Calculated properties

In experiments on CdS (P63mc), the ionisation energy is 7.26 eV (photoemission). At the LAK level, a wurtzite CdS(11-20) slab (4.1 Å thick) shows an ionization energy of 6.50 eV. According to PBE+D3, the (11-20) surface of Zn2STe (R3m) (6.2 Å film) has an ionization energy of 5.43 eV. According to PBEsol+D3(BJ), an AgBiS₂(11-20) slab (R-3m, #166) (6.2 Å thick) has an ionization energy of 5.20 eV. According to HSE06@PBE, a sheet of ZrOS (P3m1) (2 layers) (remark: doubtful) has an ionization energy of 3.66 eV.